First-principles data

DFT-PBEsol gives BeMgGe₂As₄ [I4̄] (at the lattice parameters of MgBeGe₂P₄) (remark: without LO-TO splitting) a top zone-centre optical mode of 581 cm^-1.
DFT-PBEsol gives RhZr₂Hf [P4/mmm] (remark: without LO-TO splitting) a top zone-centre optical mode of 199 cm^-1.
DFT (r2SCAN) gives RuGe₂ [C2/m] (uniaxial strain ε = +1% along [100]) (remark: without LO-TO splitting) a top zone-centre optical mode of 325 cm^-1.
optB88-vdW predicts that CaF2-type NiSi₂ (uniaxial strain ε = +2% along [110]) (remark: without LO-TO splitting) has a top zone-centre optical mode of 312 cm^-1.
PET-OMat-S (machine-learned potential) gives Bi₃AuPt [P2₁/m] (at the lattice parameters of NiAuBi₃) (remark: without LO-TO splitting) a top zone-centre optical mode of 139 cm^-1.
DFT (r2SCAN) gives Cu2ZnSnSe4 [I-42m] (-0.8% uniaxial strain along [110]) (remark: without LO-TO splitting) a top zone-centre optical mode of 229 cm^-1. In the lab, unstrained Cu2ZnSnSe4 (I-4) shows a highest zone-centre phonon of 236 cm⁻¹ (powder, Raman).
DFT-PBEsol predicts that AlCaSr [P4/nmm] (at the lattice parameters of SrCaZn) (remark: without LO-TO splitting) has a top zone-centre optical mode of 216 cm^-1.
vdW-DF-cx gives LaHfRh2 [P4/mmm] (remark: without LO-TO splitting) a top zone-centre optical mode of 166 cm^-1.
DFT (r2SCAN) gives BaAuZn2 [R-3m] (remark: without LO-TO splitting) a top zone-centre optical mode of 160 cm^-1.
DFT (r2SCAN) predicts that ordered Sn₀.₇₅Ge₀.₂₅O₂ [P4̄m2] (-1% (110) biaxial strain) (remark: without LO-TO splitting) has a top zone-centre optical mode of 797 cm^-1.
hybrid DFT (HSE06) predicts that B2 AlRu (-0.75% (110) biaxial strain) (remark: without LO-TO splitting) has a top zone-centre optical mode of 333 cm^-1.
AM05 predicts that FeTe [Fm-3m] (remark: not the ground state; without LO-TO splitting) has a top zone-centre optical mode of 149 cm^-1.
DFT (r2SCAN) predicts that ordered Sn₀.₅Si₀.₅S₂ [I4̄] (remark: without LO-TO splitting) has a top zone-centre optical mode of 528 cm^-1.
rVV10 gives ReNb₂ZrS₈ [P3m1] (+1.6% (0001) biaxial strain, out-of-plane dimension fixed) (remark: without LO-TO splitting) a top zone-centre optical mode of 381 cm^-1.
DFT-PBEsol gives rock-salt BaO [Fm-3m] (+1.6% uniaxial strain along [001]) (remark: without LO-TO splitting) a top zone-centre optical mode of 97 cm^-1. In experiments on unstrained BaO (Fm-3m), the highest zone-centre phonon is 146 cm⁻¹ (infrared TO mode).
DFT (r2SCAN) predicts that PdRb₂O₂ [Immm] (remark: without LO-TO splitting) has a top zone-centre optical mode of 506 cm^-1.
hybrid DFT (HSE06) gives Co₂LiSi [Fm3̄m] (remark: without LO-TO splitting) a top zone-centre optical mode of 565 cm^-1.
N12 predicts that VRbBr₆ [C2/m] (remark: without LO-TO splitting) has a top zone-centre optical mode of 234 cm^-1.
DFT-PBEsol predicts that RbCs₃N₆Br₂ [P4] (at the lattice parameters of Cs₃RbN₆I₂) (remark: without LO-TO splitting) has a top zone-centre optical mode of 2084 cm^-1.
DFT-PBEsol predicts that InCrO2 [R-3m] (+0.5% biaxial strain in the (11-20) plane) (remark: without LO-TO splitting) has a top zone-centre optical mode of 503 cm^-1.
DFT (r2SCAN) predicts that BiAgBaTe₃ [P2₁/m] (remark: without LO-TO splitting) has a top zone-centre optical mode of 123 cm^-1.
HISS gives CuBa₂O₃ [Immm] (remark: without LO-TO splitting) a top zone-centre optical mode of 483 cm^-1.
DFT (r2SCAN) predicts that CdMgSi₂As₄ [I4̄] (remark: without LO-TO splitting) has a top zone-centre optical mode of 390 cm^-1.
DFT-PBEsol predicts that NaK₃Cs₂H₄F₂ [C2] (remark: without LO-TO splitting) has a top zone-centre optical mode of 871 cm^-1.